Computed values

Formula & Symmetry & Case & Functional & Remark & Result & experiment \\
\hline
cubic Ba2BeF6 & Fm-3m, No. 225 & - & HSE06 & without LO-TO splitting & ω_max(Γ) 500 cm-1 & - \\
B2 thorium monoselenide & - & element: Th & PBEsol, harmonic & - & softest optical mode frequency at q = 0 in GGA-PBEsol (negative if unstable) 142 cm-1; PBEsol maximum zone-center phonon frequency without the nonanalytic term 142 cm-1; lowest phonon frequency at cell-doubling q-points (PBEsol, negative if imaginary) 72 cm-1; largest imaginary phonon frequency from PBEsol (shown as negative, 0 if none) 0 cm-1; PBEsol highest phonon frequency ω_max 161 cm-1; average phonon frequency (PBEsol) 122 cm-1 & - \\
cubic Hf7Pt & Im-3m, No. 229 & - & a learned potential, on a structure that the potential relaxed and DFT didn't & - & MLIP-relaxed volume (no DFT relaxation) 20.56 Å³/atom; MLIP formation energy (MLIP-relaxed structure, no DFT relaxation) -0.090 eV atom⁻¹; ML-potential decomposition energy (negative if stable, structure relaxed by the potential and not by DFT) 201 meV/atom & - \\
AgCu5S4 & P-4 & - & r2SCAN & the magnetic order is undecided & magnetic moment per atom 0.11 μ_B/atom & - \\
orthorhombic potassium tetracyanothallate(III) (KTl(CN)4) & Cmmm, No. 65 & - & r2SCAN & - & volume 23.4 Å³/atom & KTl(CN)4 (I41/a): volume = 21.34 Å³/atom (295 K, diffraction) \\
monoclinic monocalcium aluminate (CaAl2O4) & P21/m, No. 11 & - & HSE06 & - & volume 10.3 Å³/atom & CaAl2O4 (P21/c): volume = 12.76 Å³/atom (diffraction) \\
NaTl2ScF6 & Fm-3m & - & r2SCAN & - & optical permittivity ε_opt 2.92 & - \\
trigonal Cd3LaSe5Tl & P3m1, No. 156 & - & r2SCAN+rVV10 & - & density ρ 6.01 g/cm³; signed distance to the hull of all other phases (positive above) 9 meV/atom; cohesive energy 3.49 eV atom⁻¹ & - \\
pyrite-type zinc diselenide & Pa-3, No. 205 & - & HSE06 & - & calculated energy gap 1.66 eV & - \\
KHgScS3 & P21/m & - & r2SCAN+rVV10 & - & formation energy from the elements -1.36 eV atom⁻¹ & - \\
orthorhombic CsO4PPb & Pnma, No. 62 & - & r2SCAN & - & maximum zone-center phonon frequency without the nonanalytic correction 1059 cm-1; phonon frequency ω of the strongest Raman-active mode with 120 < ω < 400 cm⁻¹ 217 cm-1; Raman efficiency of the most intense line between 120 and 400 cm⁻¹ 130.7 10⁻⁹ per cm and steradian; combined scattering efficiency of all Raman peaks from 120 to 400 cm⁻¹ (longitudinal optical phonons omitted) 228.6 10⁻⁹ per cm and steradian; integrated intensity of the strongest Raman peak between 120 and 400 cm⁻¹ relative to the whole spectrum 28 % & - \\
RbLi3F4 & P-62c & - & r2SCAN & - & formation energy from the elements -3.05 eV atom⁻¹ & - \\
hexagonal As2NiY2 & P63/mmc, No. 194 & - & r2SCAN & - & formation energy from the elements -1.42 eV atom⁻¹ & - \\
Cs3Pb2F7 & C2/c & - & r2SCAN & - & magnetic moment per atom 0.00 μ_B/atom & - \\
P2-NaCoO2 & P63/mmc & temperature: 300 & Boltzmann equation in PET-MAD, on a structure that the potential relaxed and DFT didn't & - & off-diagonal share of the lattice thermal conductivity at 300 K in an MLIP-based BTE calculation 1 %; fractional four-phonon scattering rate Γ_4/Γ_tot of heat-carrying phonons at 300 K from the Boltzmann transport equation (BTE) using an ML interatomic potential 9 %; phonon MFP at 50% of cumulative κ_L at 300 K from the Boltzmann transport equation with an MLIP 43.8 nm & - \\
triclinic molybdenum trisulfide (MoS3) & P-1, No. 2 & - & HSE06+D3 & - & calculated energy gap 0.00 eV & - \\